Computed values

1. rock-salt BaSe (Fm-3m): GW (G₀W₀@PBE) calculated band gap 3.10 eV [lab value: band gap = 3.58 eV]